Crystal  Symmetry  Case  Functional  Remark  Result  experiment
TlAlF4  I4/mcm  +0.75% biaxial strain in the (110) plane  PBEsol  -  E_strained − E_unstrained 0.527 meV/atom; direction-averaged in-plane stress σip (positive for tension) 1.002 GPa  -
TiCrN2  P4/mmm  ε_biax = +2.4% in the (110) plane, all other strains zero  PBEsol  -  average nearest-neighbor distance 2.079 Å; shortest bond length from N to its first coordination sphere 2.079 Å; d_max from N to its first coordination shell 2.129 Å  -
Cd2Au  I4/mcm  -  MACE-MPA-0 (machine-learned potential)  -  lowest zone-centre optic mode frequency (negative when imaginary) 37.43 cm^-1  -
Zn3InAlO6  R3m  -1% biaxial strain in the (0001) plane  HSEsol  -  calculated Eg (direct) 2.969 eV  -
hafnium silicate  C2  P = 4 GPa  PBEsol  doubtful  me* 1.03 m_0  -
Hf4VC5  R-3m  -  PBE  -  DOS within ~0.2 eV of EF 0.283 states/eV per atom  -
NbW2Ge6  C222  -  PBE  doubtful: it includes the strain energy of another functional's geometry  enthalpy of formation 0.05 eV atom⁻¹  -
GeSnI4  -  two-dimensional crystal  PBEsol+D3  -  E_vac − E_CBM 3.83 eV  -
MnMo3P4  P-6m2  P = 7.5 GPa  r2SCAN  -  magnetic moment per atom 0.12 μB per atom  -
Mg3Cd5O8  Pm  -  SevenNet-0 (machine-learned potential)  without LO-TO splitting  highest optical phonon frequency at Γ 515 cm^-1  -
Ge2BiGaTe5  R3m  -  LDA  -  DOS within ~0.2 eV of EF 0.312 states/eV per atom  -
InAlN2  R3m  at 6 GPa  PBEsol  -  lowest zone-centre optic mode frequency (negative when imaginary) 134.2 cm^-1  -
TaNiAl  Cmmm  -  MACE-MPA-0 (machine-learned potential)  doubtful: it relaxed to a cell whose proportions differ from the given one's by over 8%  lowest zone-centre optic mode frequency (negative when imaginary) 88.55 cm^-1  -
Zr3InN4  Pm-3m  -  r2SCAN  -  DOS within ~0.2 eV of EF 0.284 states/eV per atom; isotropic shear modulus μ (Hill approximation) 119.4 GPa; Hill-averaged Young's modulus 304.1 GPa; elastic stiffness constant C11 441.6 GPa; elastic stiffness constant C12 115.6 GPa; elastic stiffness constant C44 96.71 GPa  -
Ag  Fm-3m  -  LDA  doubtful  DOS within ~0.2 eV of EF 0.263 states/eV per atom  -
V4CN3  Pm-3m  P = 7.5 GPa  RPBE  -  volume 8.8 Å³ per atom  -
Mn2Rh3Au3  P-4m2  -  PBE  -  DOS within ~0.2 eV of EF 0.963 states/eV per atom; spin polarization P close to the Fermi level 31.08 %; highest spin magnetic moment among all atomic sites 4.103 μ_B  -
SnSSe  P3m1  +0.8% (0001) biaxial strain  r2SCAN+rVV10  -  calculated Eg 0.69 eV  SnSSe (alloy, P-3m1): band gap = 1.59 eV (nanostructure, diffuse reflectance)
Na3Cl2I  P-3m1  +0.8% (0001) biaxial strain  PBE  -  unit-cell edge length a 4.260 Å; unit-cell parameter c 10.28 Å; mass density 2.741 g/cc; average nearest-neighbor distance 2.960 Å; shortest bond length from Na to its first coordination sphere 2.917 Å; d_max from Na to its first coordination shell 3.173 Å  -
Sn2GePb  P3m1  -  PBEsol  -  calculated Eg 0.00 eV  -
Pb2CdSn2Te5  P4mm  -  SCAN  -  calculated Eg 0.00 eV  -
PdAg2Cu3Sn2  Pm  ε_[100] = -2.4%, uniaxial  LDA  -  volume 15.1 Å³ per atom  -
BaCaRu2O6  Imm2  constrained to the BaSrRu2O6 lattice  PW91  -  magnetic moment per atom 0.37 μB per atom  -
WMoS3Te  P3m1  -  LDA  -  volume 18.6 Å³ per atom  -
GaInP2  P3m1  -  PET-OMAD-S (machine-learned potential)  without LO-TO splitting  highest optical phonon frequency at Γ 356 cm^-1  GaInP2 (alloy, F-43m): highest zone-centre phonon = 372 cm⁻¹ (infrared transmission)
Fe7NiB4  Amm2  P = 5 GPa  PBE  -  magnetic moment per atom 1.07 μB per atom  -
LiTiZr2  Pmm2  P = 6 GPa  LDA  -  volume 17.8 Å³ per atom  -
MoTi2Al  Fm-3m  -  EAM (force field)  -  isotropic shear modulus μ (Hill approximation) 36.83 GPa; Hill-averaged Young's modulus 100.0 GPa; elastic stiffness constant C11 138.7 GPa; elastic stiffness constant C12 106.6 GPa; elastic stiffness constant C44 63.58 GPa; polycrystalline Poisson's ratio ν (Hill average) 0.358  -
wurtzite SiGe  -  -  revPBE  -  relative energy vs. the P-3m1 polymorph 11.61 meV/atom  -
tantalum carbide  P-6m2  constrained to the MoC lattice  PBE  -  ΘD (elastic) 524.7 K  unstrained TaC (rock salt, Fm-3m): Debye temperature = 590 K (powder, calorimetric, specific heat)
HfGeSi4N8  R3m  -  PBE  -  mass density 5.850 g/cc; average nearest-neighbor distance 1.872 Å; unit-cell edge length a 5.725 Å; average distance from the Hf site to its 6 nearest neighbors 2.097 Å  -
GeSiN2O  Cm  -1% biaxial strain in the (001) plane  GLLB-SC  -  me* 0.46 m_0  -